Computed values

ordered Zr₀.₅Ti₀.₅N (No. 166) (under uniaxial strain of -1.2% in the [112̄0] direction) was studied in PET-OMAD-S (machine-learned potential), where its strain energy Es equals 1.369 meV atom⁻¹ and its axial stress under uniaxial loading (tensile positive) equals -3.527 GPa.

In₂Ag₃Ni₃ (No. 6) was studied in PET-OMat-S (machine-learned potential), where its E_f equals 0.05 eV atom⁻¹.

Within LDA, ordered In₀.₅Ga₀.₅N (No. 156) (remark: without LO-TO splitting) is found to have a highest optical phonon frequency at Γ of 663 cm^-1.

AlBN2 (P-6m2) (at 6 GPa) was studied in LDA, where its hole effective mass (harmonic mean over directions) equals 1.623 m_e.

Within PBEsol, Sn₂GePb (No. 156) (under uniaxial strain of -2% in the [0001] direction) (remark: doubtful) is found to have a strain energy Es of 3.193 meV atom⁻¹.

A 2D sheet of ordered W₀.₅Mo₀.₅Te₂ (biaxial in-plane strain ε = +1.6%) was studied in PBEsol, where its min. optical phonon freq. at Γ (imag. as negative) equals 71.09 cm^-1.

Within PBE, ReSeTe (No. 187) (same cell size and shape as WSeTe) is found to have a magnetic moment per atom of 0.08 μ_B/atom.

ordered W₀.₅Mo₀.₅S₁.₅Se₀.₅ (No. 8) ((100) biaxial strain, ε∥ = +1.5%, ε⊥ = 0) was studied in GFN1-xTB (tight binding) (remark: doubtful: it relaxed to a cell whose proportions differ from the given one's by over 8%), where its calculated Eg^dir equals 1.514 eV.

Within RPBE, hexagonal close-packed metallic lithium (remark: without LO-TO splitting) is found to have a highest optical phonon frequency at Γ of 315 cm^-1.

Zn₂MgO₃ (No. 186) (at 12 gigapascals) was studied in r2SCAN, where its unit-cell edge length a equals 3.188 Å, its c equals 15.02 Å, its mass density equals 5.099 g/cc, its mean nearest-neighbour distance equals 1.925 Å, its shortest Zn–X distance (X in the first shell) equals 1.929 Å and its longest Zn–neighbour distance in the first coordination sphere equals 1.946 Å.

Within PBE, W₂Nb (No. 139) ((001) in-plane biaxial strain of +1.6%) is found to have an electronic density of states near the Fermi level (within about 0.2 eV) of 0.426 states/eV per atom, a strain energy Es of 11.19 meV atom⁻¹ and an average in-plane normal stress (+ tensile, − compressive) of 7.018 GPa.

In the lab, BP (adamantine, F-43m) shows a band gap of 2.0 eV (300 K). Within HSE03, wurtzite BP (P63mc) is found to have a calculated band-gap energy of 1.44 eV.

ordered Cu₂Ge₀.₅Si₀.₅O₄ (No. 156) was studied in PBEsol, where its mass density equals 5.441 g/cc, its mean nearest-neighbour distance equals 1.809 Å, its unit-cell edge length a equals 5.891 Å, its c equals 4.903 Å and its mean distance between the copper site and the 6 closest atoms equals 2.104 Å.

Measurements on unstrained Te (P3221) find a highest zone-centre phonon of 141 cm⁻¹ (Raman at room temperature). tellurium-I (under uniaxial strain of +1.2% in the [0001] direction) was studied in r2SCAN+rVV10 (remark: without LO-TO splitting), where its highest optical phonon frequency at Γ equals 135 cm^-1.

Within vdW-DF-C09, Sn2SSe (Pmn21) (+0.5% uniaxial strain along [001]) is found to have a hole effective mass (harmonic mean over directions) of 0.261 m_e.

YCN (No. 12) was studied in r2SCAN, where its E_f equals -0.76 eV atom⁻¹.

Experimentally, Ti2N (P42/mnm) has a formation enthalpy of -397.4 kJ/mol (handbook value quoted as experimental). Ti₂N (dititanium nitride) (No. 166) was studied in LAK (remark: doubtful: it includes the strain energy of another functional's geometry), where its E_f equals -1.28 eV atom⁻¹.

ordered Ba₀.₅Sr₀.₅HfO₃ (No. 38) was studied in PBE, where its atomic volume equals 14.6 Å3/atom.

In the lab, TiNiO3 (R-3) shows an ordered moment of 2.3 μB (for Ni, neutron diffraction). ilmenite TiNiO3 (R-3) was studied in PBEsol (remark: doubtful), where its largest on-site spin moment equals 1.485 Bohr magnetons.

Within r2SCAN, LaRhSi3 (I4mm) (+3.6% shear strain between [100] and [001]) is found to have a min. optical phonon freq. at Γ (imag. as negative) of 126.4 cm^-1.

Sn₂LaKO₆ (No. 38) ((010) in-plane biaxial strain of +1%) was studied in PBEsol (remark: doubtful), where its hole effective mass (harmonic mean over directions) equals 2.012 m_e.

ZnSnO3 (C2/m) (+2% uniaxial strain along [010]) was studied in LAK (remark: doubtful), where its hole effective mass (harmonic mean over directions) equals 2.857 m_e.

ordered WSe₀.₅Te₁.₅ (No. 156) (at 1.5 gigapascals) was studied in PBE, where its calculated Eg^dir equals 1.013 eV.

Within SevenNet-l3i5 (machine-learned potential), ordered Cd₀.₂₅Zn₀.₇₅S₀.₅Se₀.₅ (No. 156) is found to have an incompressibility of 58 GPa.